First-principles data

* Na2LiVF6 (P21/c): r2SCAN+U volume 11.1 Å³/atom
* Ga2TeSe2 (Cc): r2SCAN+rVV10 volume 27.4 Å³/atom; vs measured: Ga2TeSe2 (I41md): volume 28.26 Å³/atom (diffraction)
* Cs2CuVSe4 (Fddd): r2SCAN+rVV10 volume 31.5 Å³/atom
* TlBe2NpCl8 (R-3): r2SCAN+rVV10 volume 24.4 Å³/atom
* LaCu4Ga8 (I4/mmm): r2SCAN volume 15.8 Å³/atom
* Y3Mg2 (P4/mmm): r2SCAN volume 29.0 Å³/atom
* Ni2AuAl (P4/mmm): r2SCAN volume 12.8 Å³/atom
* Nb5CuSn3 (P63/mcm): r2SCAN volume 18.3 Å³/atom
* ordered Rb1.5K0.5TlCl3 (C2/m): r2SCAN+rVV10 volume 33.3 Å³/atom
* BaAl2 (Imma): r2SCAN volume 27.2 Å³/atom
* Ti2Ta3W2 (C2/m): r2SCAN volume 17.0 Å³/atom
* Zr2Se (C2/m): r2SCAN volume 22.9 Å³/atom; vs measured: Zr2Se (Pnnm): volume 19.98 Å³/atom (diffraction)
* Hf2Pd9Au (P4/mmm): r2SCAN volume 15.8 Å³/atom
* Zr2TiNiPd3As4 (Pm): r2SCAN volume 17.2 Å³/atom
* Ca2Rh2Sn3 (C2/m): r2SCAN volume 22.4 Å³/atom
* CaPtAu (Imma): r2SCAN volume 19.8 Å³/atom
* Li2PaTe3 (C2/m): r2SCAN+rVV10 volume 28.6 Å³/atom
* HfTi2Ni9 (P4/mmm): r2SCAN volume 11.8 Å³/atom
* Fr2KNbTe4 (I-42m): r2SCAN+rVV10 volume 45.2 Å³/atom
* Sr5Sn2Te2 (Cmce): r2SCAN+rVV10 volume 35.3 Å³/atom
* V3MnIr6 (P2_1/m): r2SCAN volume 13.8 Å³/atom
* ordered Sr0.25Ca0.75CO3 (R32): r2SCAN volume 13.0 Å³/atom
* CaCu2Ga5 (Immm): r2SCAN volume 17.0 Å³/atom
* Th2Hg3Sn3 (Pmmm): r2SCAN volume 26.0 Å³/atom